## RbK₃Cl₄ (space group Pm-3m)
PET-OMAD-S (machine-learned potential) results
G_VRH: 9.39 GPa
aggregate Young's modulus Y (VRH): 23.96 GPa
highest Γ-point phonon frequency of the simulation cell: 150.7 cm^-1
enthalpy of mixing ΔH_mix from the Fm-3m end members KCl and RbCl: 6.865 meV per atom
polycrystalline Poisson's ratio ν (Hill average): 0.275
speed of sound (longitudinal, polycrystalline): 3.665 km s⁻¹
measured: K0.75Rb0.25Cl (alloy, rock salt, Fm-3m): shear modulus = 8.75 GPa (300 K, Hill average from single-crystal constants, resonance), Poisson's ratio = 0.284 (300 K, Hill average from single-crystal constants, resonance), longitudinal speed of sound = 3.615 km/s (300 K, Hill average from single-crystal constants, resonance)

## CaGa (space group Cmcm)
PBEsol results
speed of sound (shear waves, polycrystal): 2.740 km s⁻¹
elastic-constant Debye temperature TD: 309.7 K

## T2-MgAl₂C₂
GW (G0W0@PBE) results
calculated direct band gap: 3.775 eV

## InAl₃Sb₄ (space group R3m)
LDA results
average volume per atom: 29.6 Å³/atom

## Ta3HfC4 (space group P4/mmm)
PET-OMAD-S (machine-learned potential) results
remark: without LO-TO splitting
highest Γ-point phonon frequency: 658 cm^-1

## BN (space group F-43m), +2% biaxial strain in the (110) plane
mBJ results
calculated direct band gap: 9.733 eV
measured: BN (hexagonal (h-BN), P63/mmc): smallest direct gap = 6.45 eV (film, doped, 300 K, photocurrent excitation spectroscopy)

## chalcopyrite AlGaN₂
PBEsol results
bulk modulus B0: 194 GPa

## LiRuAl₂ (space group Fm-3m), using the LiRuGa₂ cell parameters
PBEsol results
DOS near EF (about ±0.2 eV): 0.383 states/eV per atom
⟨vF⟩: 7.318 10⁵ m/s

## Al₄P₃As (space group R3m)
LDA results
average volume per atom: 20.6 Å³/atom

## ditantalum silicide (space group I4/mcm), at p = 16 GPa
PBEsol results
remark: doubtful: the k-mesh, or the interpolation on it, may be too coarse
electron-phonon coupling constant λ: 0.345

## rorisite (CaFCl) (space group P4/nmm)
WC results
calculated energy gap: 5.52 eV

## B₃N₂P (space group I-4m2)
PBEsol results
average volume per atom: 7.6 Å³/atom

## AlB2-type lutetium diboride
PBE results
average volume per atom: 11.2 Å³/atom
measured: volume = 11.26 Å³/atom (diffraction)

## BaCdO₂ (space group P4/mmm)
r2SCAN results
remark: doubtful: it includes the strain energy of another functional's geometry
enthalpy of mixing ΔH_mix from the Fm-3m end members CdO and BaO: 210.6 meV per atom

## ZrSiC₂ (space group R3m)
LDA results
formation energy from the elements: 0.04 eV atom⁻¹

## CsN₂ (space group I4/mmm), using the CsO₂ cell parameters
revPBE results
DOS near EF (about ±0.2 eV): 0.830 states/eV per atom
⟨vF⟩: 3.004 10⁵ m/s
polarization-averaged intraband plasma energy: 3.116 eV
intraband plasma frequency ωp (E ∥ ab): 2.753 eV
ħω_p,c: 3.740 eV
direction-averaged resistivity scaling figure of merit (ρ0λ): 17.75 10⁻¹⁶ Ω m²

## TiW₃Al₂C₂ (space group P3m1)
PET-OMat-S (machine-learned potential) results
bulk modulus B0: 184 GPa

## WSi (space group Pm-3m)
PBEsol results
formation energy from the elements: 0.05 eV atom⁻¹

## CaF2-type nickel disilicide
r2SCAN results
DOS near EF (about ±0.2 eV): 0.271 states/eV per atom
⟨vF⟩: 6.649 10⁵ m/s
polarization-averaged intraband plasma energy: 5.389 eV
direction-averaged resistivity scaling figure of merit (ρ0λ): 13.71 10⁻¹⁶ Ω m²
measured: plasma energy = 4.6 eV

## 3R-silver gallium oxide
PET-OMat-S (machine-learned potential) results
lattice thermal conductivity at room temperature, averaged over x, y and z: 18.01 W/(m·K)
κ_lat ⊥ c at room temperature: 15.46 W/(m·K)
c-axis component of the lattice thermal conductivity tensor at room temperature: 23.12 W/(m·K)
average lattice thermal conductivity of the isotopically pure crystal at room temperature: 18.22 W/(m·K)

## face-centered cubic palladium
PBEsol results
DOS near EF (about ±0.2 eV): 2.120 states/eV per atom
⟨vF⟩: 2.957 10⁵ m/s
G_VRH: 53.22 GPa
aggregate Young's modulus Y (VRH): 146.9 GPa
c11: 245.7 GPa
c12: 182.9 GPa
measured: shear modulus = 43.6 GPa (fcc), Young's modulus = 113 GPa (polycrystal, 291 K, cast, static or longitudinal vibrations), C11 = 224 GPa (fcc), C12 = 176.1 GPa (0 K, low-temperature limit)

## MoW₂ (space group I4/mmm)
PBEsol results
elastic-constant Debye temperature TD: 396.8 K

## LaCu₂ (space group P6/mmm), ε_[0001] = +1.6%, uniaxial
PBEsol results
electron-phonon resistivity at 300 K: 17.4 uOhm cm

## Li4ClF3 (space group Pm-3m)
PBEsol results
average volume per atom: 10.5 Å³/atom